Calculated properties

At the PBE+SOC level, a 2D slab of SnSSe (isotropic in-plane strain of +6%) shows a calculated smallest direct gap of 1.212 eV. According to HSE, YIn2N3 (space group Immm, no. 71) has a calculated smallest direct gap of 1.453 eV. At the PBE0 level, hexagonal sodium bismuthide (space group P63/mmc, no. 194) shows a calculated smallest direct gap of 0.860 eV. Experiment gives Na3Bi (6-layer polytype, P63/mmc) a band gap of 0.07 eV (film, 4 layers, 4.5 K, scanning tunnelling spectroscopy). At the r²SCAN level, YSc2InN4 (space group R3m, no. 160) (-0.75% (0001) biaxial strain) shows a calculated smallest direct gap of 1.920 eV. At the HSE06@PBE level, KBiHf2O6 (space group Amm2, no. 38) (input structure: Amm2 (No. 38)) shows a calculated smallest direct gap of 5.260 eV. At the GGA-PBE level, a sheet of ScBiSe2Te shows a calculated smallest direct gap of 1.690 eV. At the GFN1-xTB (tight binding) level, germanium carbide (GeC) (space group P63/mmc, no. 194) (remark: doubtful: it relaxed to a cell whose proportions differ from the given one's by over 8%) shows a calculated smallest direct gap of 1.856 eV. According to GW (G₀W₀@LDA), Li4OS (space group P-43m, no. 215) has a calculated smallest direct gap of 4.835 eV. At the non-SCC DFTB (tight binding) level, cubic diamond (carbon) (+1.5% (111) biaxial strain) shows a calculated smallest direct gap of 7.352 eV. In experiments on unstrained C (diamond, Fd-3m), the smallest direct gap is 7.2 eV (298 K). At the GGA-PBEsol level, Zn4Se3Te (space group Cm, no. 8) shows a calculated smallest direct gap of 0.840 eV. According to GGA-PBEsol, nitratine (sodium nitrate) (space group R-3c, no. 167) (-0.75% (0001) biaxial strain) has a calculated smallest direct gap of 3.295 eV. According to optB88-vdW, Pb2ZrSnO6 (space group Pmm2, no. 25) (biaxially strained by +1% in the (001) plane, cell otherwise fixed) has a calculated smallest direct gap of 2.097 eV.